At the HSE06@PBE level, Al1 Bi1 O3 in R$\bar{3}$ (+2.4% biaxial strain in the (0001) plane, other dimensions held) shows a calculated E$_{gap}$ of 4.07 eV. At the DFT (LDA) level, Au1 In4 Pd3 in P3m1 (remark: doubtful: it includes the strain energy of another functional's geometry) shows a heat of formation of -0.19 eV per atom. According to DFT-PBE, Ag3 Co3 Sn2 in R3m (no spin) has a near-Fermi-level density of states (DOS, window half-width ≈ 0.2 eV) of 1.244 states/eV per atom and an E − E(FM start) of 131.3 meV per Co atom. At the DFT-PBEsol level, BiF3 in Pnma (+2% biaxial strain in the (001) plane) shows a calculated minimum vertical band gap of 5.193 eV. At the DFT-PBE level, Hf2 Ni1 Pt1 Sn2 in R3m shows a conduction-band effective mass of 0.78 m0. According to DFT-PBE, Pt1 Ru5 in P$\bar{6}$m2 has a near-Fermi-level density of states (DOS, window half-width ≈ 0.2 eV) of 0.911 states/eV per atom, a Voigt–Reuss–Hill shear modulus of 155.9 GPa, a Hill Young's modulus E$_H$ of 399.0 GPa, an elastic modulus C$_{11}$ of 536.9 GPa, an elastic modulus C$_{12}$ of 187.1 GPa and an elastic modulus C$_{13}$ of 177.3 GPa. According to DFT-PBEsol, N5 Ti1 Zr4 in R$\bar{3}$m has a V/N of 11.3 A^3/atom. According to CHGNet 0.3.0 (machine-learned potential), Co3 Ir2 in Immm (-2.25% biaxial strain in the (001) plane) has a V/N of 12.1 A^3/atom. According to DFT (r2SCAN), Au1 C2 N2 Na1 in R$\bar{3}$ (+1% biaxial strain in the (0001) plane, other dimensions held) has a conduction-band effective mass of 0.28 m0. At the DFT-PBEsol level, Au1 Li2 Ti1 in P4/mmm shows a ρ$_{calc}$ of 6.968 g/cm3, an average nearest-neighbour interatomic distance of 2.641 Å, a cell length a of 3.200 Å, a c of 6.023 Å and a mean Li-site bond distance (CN = 14) of 2.901 Å. According to CHGNet 0.3.0 (machine-learned potential), Sc3AlN4 in R-3m has a V/N of 10.7 A^3/atom. At the PET-OMAD-S (machine-learned potential) level, C2 Nb1 Si1 in Pm shows a heat of formation of 0.06 eV per atom. At the DFT (LDA) level, Co3 Mo1 Nb3 Ru5 in Pmm2 shows a heat of formation of -0.12 eV per atom. At the BLYP level, ZrOS in I-4m2 shows a calculated minimum vertical band gap of 0.765 eV. At the DFT-PBEsol level, Al1 In3 N4 in Cm (-0.75% biaxial strain in the (001) plane) shows a conduction-band effective mass of 0.07 m0. According to PET-OMAD-S (machine-learned potential), Al6 As2 P3 Sb1 in P3m1 (remark: without LO-TO splitting) has an ω$_{max}$(Γ) of 440 cm-1. At the DFT-PBE level, Fe1 Li2 N6 Os1 in R$\bar{3}$ (at 16 GPa) shows a cell length a of 5.039 Å, a c of 11.88 Å, a ρ$_{calc}$ of 6.557 g/cm3, an average nearest-neighbour interatomic distance of 1.856 Å, a minimum first-shell coordination distance d$_{min}$ of Os of 1.914 Å and a longest Os–neighbour distance in the first coordination sphere of 1.914 Å. At the DFT (LDA) level, O8 Si1 Sn3 in R$\bar{3}$ shows a K$_0$ of 254 GPa. According to PET-OMAD-S (machine-learned potential), a 2D sheet of Bi1 Ge1 S4 Sb1 (+3.2% biaxial strain in its plane) has an energy difference ΔE with respect to the unstrained lattice of 10.49 meV/atom and an average in-plane stress σ$_{2D}$ (+ tensile, − compressive) of 2.510 N/m. At the DFT (LDA) level, SrFe2ZrO6 in P4/mmm shows a cell length a of 3.658 Å, a c of 7.370 Å, a ρ$_{calc}$ of 6.508 g/cm3 and an average nearest-neighbour interatomic distance of 1.975 Å. At the PBE0@PBE level, Ge3Si3N8 in C2 (-2% biaxial strain in the (010) plane) shows a calculated E$_{gap}$ of 5.32 eV. Measurements on Cu (Fm-3m) find a volume of 11.81 Å³/atom (diffraction). According to GFN1-xTB (tight binding), hcp Cu in P6$_3$/mmc has a V/N of 14.0 A^3/atom. According to DFT-PBEsol, Au1 Sb1 Se1 Te1 in R3m has a near-Fermi-level density of states (DOS, window half-width ≈ 0.2 eV) of 0.332 states/eV per atom. According to vdW-DF-cx, KLaHfRuO6 in F-43m has a near-Fermi-level density of states (DOS, window half-width ≈ 0.2 eV) of 0.315 states/eV per atom, a spin polarization near the Fermi level of -53.79 % and a largest atomic spin magnetic moment of 1.218 μB. According to DFT (r2SCAN), SnZnSe2 in R-3m has a near-Fermi-level density of states (DOS, window half-width ≈ 0.2 eV) of 0.098 states/eV per atom. According to DFT-PBEsol, Co3 Ge1 Pd3 Si2 in Pm has a heat of formation of -0.42 eV per atom. At the GFN1-xTB (tight binding) level, Pb4 S1 Se2 Te1 in Cm shows a softest optical mode frequency at q = 0 (negative if unstable) of 25.17 cm-1. At the DFT-PBEsol level, C5 Si3 in P3m1 shows a ρ$_{calc}$ of 3.305 g/cm3, an average nearest-neighbour interatomic distance of 1.732 Å, a cell length a of 2.648 Å, a c of 11.94 Å and a mean C-site bond distance (CN = 4) of 1.640 Å. At the PBE0@PBE level, Ge7 S8 Sn1 in Cm shows a calculated minimum vertical band gap of 2.647 eV. According to DFT (LDA), Si4 Ti1 W2 Zr1 in Pmm2 (remark: doubtful: it includes the strain energy of another functional's geometry) has a heat of formation of -0.31 eV per atom. At the PET-OMat-S (machine-learned potential) level, HfTaNb2N4 in P2/m shows a Voigt–Reuss–Hill shear modulus of 86.42 GPa, a Hill Young's modulus E$_H$ of 235.6 GPa, a Hill-averaged Poisson ratio of 0.363, a longitudinal wave speed c$_L$ in a polycrystal of 6.000 km s⁻¹, a transverse acoustic velocity v$_T$ in polycrystalline form of 2.780 km s⁻¹ and an elastic-constant Debye temperature T$_D$ of 417.1 K. According to rev-vdW-DF2, C3 Si3 Sn2 Ta2 in R3m (on the lattice of Ge2Si3C3Sn2) has a near-Fermi-level density of states (DOS, window half-width ≈ 0.2 eV) of 0.638 states/eV per atom.